First-principles data

Within r²SCAN+U+rVV10, rhombohedral CrBr3 is found to have a bulk modulus B of 21 GPa. Experiment gives it a bulk modulus of 23 GPa (rhombohedral layered, ambient-pressure phase, 300 K, high-pressure X-ray powder diffraction).